DFT results

Q: What does HSE06 with spin–orbit coupling give for electrons in GaAlS3 [Cc]?
A: The Seebeck coefficient at room temperature and a carrier concentration of 1e+18 cm⁻³ is -360 μV K⁻¹, the Seebeck coefficient at room temperature and a carrier concentration of 1e+19 cm⁻³ is -176 μV K⁻¹, the Seebeck coefficient at room temperature and a carrier concentration of 1e+20 cm⁻³ is -86 μV K⁻¹ and the Seebeck coefficient at room temperature and a carrier concentration of 1e+21 cm⁻³ is -73 μV K⁻¹.

Q: What does HSE06 with spin–orbit coupling give for free carriers (electrons) in CuGa2AsTe2 [#119]?
A: The Seebeck coefficient at 900 K and a carrier concentration of 1e+18 cm⁻³ is -525 μV K⁻¹, the Seebeck coefficient at 900 K and a carrier concentration of 1e+19 cm⁻³ is -358 μV K⁻¹ and the Seebeck coefficient at 900 K and a carrier concentration of 1e+20 cm⁻³ is -199 μV K⁻¹.

Q: What does DFT (r2SCAN) give for ferroelectric CsH2AsO4?
A: The maximum longitudinal piezoelectric modulus e is 0.04 C/m², the max. longitudinal piezo coefficient d is 2.7 pC/N, the magnitude of the piezoelectric charge constant under hydrostatic pressure is 1.7 pC/N, the maximum longitudinal g coefficient is 49.9 mV m/N, the maximum thickness-mode electromechanical coupling coefficient k_t² is 0.1 % and the largest thickness-shear coupling k² is 0.7 %.

Task: estimate the DFT (r2SCAN) result for BaPdRhO6 [P312] (at 300 K).
Answer: force from third-order IFCs as % of that from second-order IFCs at classical thermal displacements 15, % of heat-carrying phonon scattering from 4ph processes 8 and off-diagonal contribution to lattice thermal conductivity in percent 3

Task: estimate the DFT (r2SCAN) result for SrIrO4 [#57].
Answer: r.m.s. amplitude of vibration of oxygen parallel to the a axis at 298 K 0.081 angstrom, O rms displacement from equilibrium along b, ⟨u_b²⟩^(1/2), at 298 K 0.086 angstrom and square root of the c-axis mean-square displacement (MSD) of O at 298 K 0.085 angstrom

Q: What does r2SCAN+rVV10 give for Cs5Nb2S4Cl9 [#71]?
A: The first-neighbor distance r(S–S) is 2.01 angstrom, the closest Nb–S contact distance is 2.50 angstrom, the closest Nb–Cl contact distance is 2.54 angstrom and the closest Cs–Cl contact distance is 3.36 angstrom.

Task: estimate the r2SCAN+rVV10 result for CuSc5Te8 [F-43m].
Answer: Cu root mean square displacement (1D RMSD) at 298 K 0.128 angstrom, Sc root mean square displacement (1D RMSD) at 298 K 0.116 angstrom and Te root mean square displacement (1D RMSD) at 298 K 0.113 angstrom

Q: What does DFT (r2SCAN) give for Ba3Nb4O12 [#229]?
A: The TCR at room temperature is 0.49 % per K, the electrical resistivity at 77 K is 0.90 μΩ-cm, the 8 nm wire resistivity at room temperature along the best of three axes is 36 μΩ-cm, the electronic mean free path λ at room temperature weighted by contribution to the current is 12 nm, the Drude lifetime τ_D at room temperature is 20 fs and the κ_el at room temperature from the Wiedemann–Franz relation is 39 W m⁻¹ K⁻¹.

Task: estimate the r2SCAN+rVV10 result for K3AcBi2S6 [C2/m].
Answer: ΔH_f -1.4 eV atom⁻¹

Task: estimate the r2SCAN+U result for LiMn(SO4)(OH) [#14].
Answer: maximum phonon wavenumber 3593 cm⁻¹, highest Γ-point LO phonon wavenumber 3593 cm⁻¹, average phonon frequency 600 cm⁻¹, first-moment Debye temperature 1151 K, largest phonon band gap 2359 cm⁻¹ and energy of zero-point lattice vibrations 111.6 meV atom⁻¹

Task: estimate the DFT (r2SCAN) result for Sr2TiIrO6 [#12].
Answer: F_vib(50 K) 58 meV atom⁻¹, F_vib(100 K) 56 meV atom⁻¹, F_vib(200 K) 45 meV atom⁻¹, F_vib(298 K) 26 meV atom⁻¹, F_vib(600 K) -70 meV atom⁻¹ and F_vib(1000 K) -254 meV atom⁻¹

Task: estimate the r2SCAN with spin–orbit coupling result for free carriers (electrons) in NH4BePO4 [#33].
Answer: (PF/τ)_max (300 K) 3.1 ×10¹⁰ W/(m K² s), (PF/τ)_max (600 K) 8.4 ×10¹⁰ W/(m K² s) and (PF/τ)_max (900 K) 16 ×10¹⁰ W/(m K² s)

Task: estimate the DFT (r2SCAN) result for YTiSbO6 [#149] (remark: signs depend on the cell's orientation).
Answer: piezo coefficient d14 -4.9 pC/N and piezo coefficient d22 0.9 pC/N

Q: What does r2SCAN+U give for Ni(VO)2(PO4)2 [#14] (absolute temperature 600 K)?
A: The lattice heat conductivity is 2.9 W m⁻¹ K⁻¹, the isotopically pure lattice thermal conductivity is 2.9 W m⁻¹ K⁻¹, the phonon thermal conductivity for a grain size of 100 nm is 2.5 W m⁻¹ K⁻¹, the lattice thermal diffusivity is 0.90 mm²/s, the heat capacity at constant volume (C_v) is 3.21 MJ/(m³ K) and the heat-capacity-weighted anharmonic linewidth (% of frequency) is 3.7.

Q: What does hybrid DFT (HSE06) give for Mg4Se3S [#160]?
A: The high-frequency relative permittivity is 4.11, the refractive index is 2.03, the birefringence δ is 0.004, the sub-gap reflectivity R is 0.115 and the α_el is 24.4 Å³ per formula unit.

When Ba3GeS5 (Pnma) is measured, the volume is 27.49 Å³/atom (296 K, diffraction).
Q: What does r2SCAN+rVV10 give for Ba3GeS5 [#62]?
A: The mean atomic volume is 27 Å³/atom.

Q: What does r2SCAN and r2SCAN+rVV10 give for LiH2PO2 [C2/m] (remark: has imaginary modes)?
A: The high-frequency relative permittivity is 2.20, the refractive index is 1.48, the birefringence δ is 0.067, the sub-gap reflectivity R is 0.038, the α_el is 4.99 Å³ per formula unit and the highest longitudinal-optic (LO) polar mode frequency is 2403 cm⁻¹.

Q: What does DFT (r2SCAN) give for LiYCu2P2 [#164]?
A: The superconducting transition temperature for μ* = 0.10 is 0.00 K and the superconducting transition temperature for μ* = 0.16 is 0.00 K.

Task: estimate the DFT (r2SCAN) result for Hf2O(PO4)2 [Cmce] (at 600 K).
Answer: lattice heat conductivity 3.1 W m⁻¹ K⁻¹, isotopically pure lattice thermal conductivity 3.1 W m⁻¹ K⁻¹, phonon thermal conductivity for a grain size of 100 nm 2.5 W m⁻¹ K⁻¹, lattice thermal diffusivity 1.1 mm²/s, heat capacity at constant volume (C_v) 2.75 MJ/(m³ K) and heat-capacity-weighted anharmonic linewidth (% of frequency) 3.8

Task: estimate the HSE06 with spin–orbit coupling result for CaAl2Si2 [#164].
Answer: undoped electrical conductivity over relaxation time along the a axis at room temperature 19 ×10¹⁸ per Ω m s, undoped electrical conductivity over relaxation time along the a axis at 600 K 26 ×10¹⁸ per Ω m s, undoped electrical conductivity over relaxation time along the a axis at 900 K 35 ×10¹⁸ per Ω m s, undoped electrical conductivity over relaxation time along the c axis at room temperature 6.0 ×10¹⁸ per Ω m s, undoped electrical conductivity over relaxation time along the c axis at 600 K 9.3 ×10¹⁸ per Ω m s and undoped electrical conductivity over relaxation time along the c axis at 900 K 14 ×10¹⁸ per Ω m s

Task: estimate the DFT (r2SCAN) result for Ba2Tb2Cu2Ti2O11 [#123] (remark: has imaginary modes).
Answer: wavenumber of the most imaginary phonon mode -204 cm⁻¹, maximum phonon wavenumber 865 cm⁻¹ and highest Γ-point LO phonon wavenumber 785 cm⁻¹

Task: estimate the DFT (r2SCAN) result for RbYbO2 [R-3m] (at 300 K).
Answer: median velocity of phonons carrying heat along the worst-conducting direction 1.6 km/s and median heat-carrier lifetime in the least thermally conductive direction 13 ps

Q: What does hybrid DFT (HSE06) give for the manganese 2p3/2 core state in NiMnF6 [#148]?
A: The binding energy with respect to the top of the valence band is 640.27 eV.

Task: estimate the r2SCAN+U result for MnHf4(PO4)6 [#148].
Answer: Mn root mean square displacement (1D RMSD) at 0 K 0.053 angstrom, Hf root mean square displacement (1D RMSD) at 0 K 0.029 angstrom, P root mean square displacement (1D RMSD) at 0 K 0.039 angstrom and O root mean square displacement (1D RMSD) at 0 K 0.061 angstrom